First-principles data

r2SCAN meta-GGA run on YGa (space group Cmcm) finished: formation energy = -0.77 eV/atom; vs expt.: formation enthalpy = -140 kJ/mol, or -0.74 eV/atom (powder, high-temperature direct synthesis calorimetry)
r2SCAN, corrected for spin-orbit coupling run on CsSnI3 (space group Pnma) (remark: it relaxed far from the starting structure) finished: formation energy = -1.05 eV/atom
r2SCANh run on cubic BaF₂ finished: TO phonon at Γ = 187 cm⁻¹; vs expt.: zone-centre TO phonon = 188 cm⁻¹
vdW-DF2 run on EuCdGeSe4 (space group Ama2) finished: lattice constant a = 11.072 Å, lattice constant b = 11.018 Å, lattice constant c = 6.968 Å; vs expt.: a = 10.752, b = 10.627, c = 6.674 Å (293 K, X-ray diffraction, on the paper's own axes)
DFT (PBEsol) run on cubic BaTiO₃ finished: lattice constant a = 3.971 Å; vs expt.: a = 4.012 Å (cubic perovskite, above 200 C)
r2SCAN+D4 run on orthorhombic Ag₂Nb(S₂)(P₂S₆) (space group #62) finished: formation energy = -0.49 eV/atom
r2SCAN0 run on villiaumite (NaF) finished: highest phonon at Γ with LO-TO splitting = 431 cm⁻¹, LO phonon at Γ = 431 cm⁻¹; vs expt.: zone-centre LO phonon = 414 cm⁻¹ (infrared reflectivity oscillator fit)
r2SCAN0 run on monoclinic Ba₃Ta₂Se₉ (space group #14), lattice parameters and atomic positions from r2SCAN+rVV10 finished: calculated band gap = 2.78 eV; vs expt.: band gap = 1.6 eV (monoclinic Ba3TM2Se9 type, powder, 298 K, UV-vis diffuse reflectance)
AM05 run on monoclinic NiSO₄·H₂O (space group #15) finished: volume = 9.6 Å³/atom; vs expt.: volume = 9.49 Å³/atom (113 K, diffraction)
PBEsol-1/2 run on monoclinic K₂Sn₂S₅ (space group #15), lattice parameters and atomic positions from r2SCAN+rVV10 finished: calculated band gap = 2.37 eV; vs expt.: band gap = 2.36 eV (monoclinic)
DFT (PBEsol) run on monoclinic Na₆Si₃OS₈ (space group #14) finished: volume = 21.8 Å³/atom
B3LYP run on hexagonal Zr₅Sn₃ (space group #193) finished: formation energy = -0.51 eV/atom; vs expt.: formation enthalpy = -0.738 eV per atom
r2SCAN+D4 run on defect stannite HgIn₂Te₄ finished: volume = 35.3 Å³/atom; vs expt.: HgIn2Te4 (I-4): volume = 33.81 Å³/atom (diffraction)
DFT (PBE) run on orthorhombic Tl₃PS₄ (space group #62) finished: calculated band gap = 2.31 eV; vs expt.: band gap = 2.0 eV (from S K emission and absorption edges, error 0.2 eV, X-ray emission and absorption)
optB86b-vdW run on Ba2V4Te3O18 (space group C2/c) finished: formation energy = -2.24 eV/atom
r2SCAN+rVV10 run on spinel CdIn2O4 (space group Fd-3m) finished: calculated least direct gap = 1.62 eV
r2SCAN+rVV10 run on monoclinic NbS₂Cl₂ (space group #12) finished: cohesive energy = 4.39 eV per atom
revTPSS run on orthorhombic GeS finished: lattice constant a = 10.428 Å, lattice constant b = 3.668 Å, lattice constant c = 4.234 Å; vs expt.: a = 10.44, b = 3.65, c = 4.3 Å (diffraction, on the paper's own axes)
BEEF-vdW run on orthorhombic K₂PdSe₁₀ (space group #55) finished: lattice constant a = 8.645 Å, lattice constant b = 17.009 Å, lattice constant c = 11.426 Å
optB88-vdW run on pyrite-type RhSe₂ finished: net magnetic moment = 0.00 μB/atom
HSE06 hybrid DFT run on NdGaO3 (space group Pnma) finished: volume = 11.6 Å³/atom; vs expt.: volume = 11.44 Å³/atom (diffraction)
r2SCAN-L run on Mo2S3 (space group P21/m) finished: volume = 16.8 Å³/atom; vs expt.: volume = 16.48 Å³/atom (diffraction)
PBE+U run on sulvanite Cu3VS4 (space group P-43m) finished: volume = 20.2 Å³/atom; vs expt.: volume = 19.59 Å³/atom (diffraction)
HSE06+D3 run on marcasite FeTe₂ (space group #58) finished: lattice constant a = 5.138 Å, lattice constant b = 6.149 Å, lattice constant c = 3.813 Å; vs expt.: a = 5.26 Å (ε, oP6, on the paper's own axes)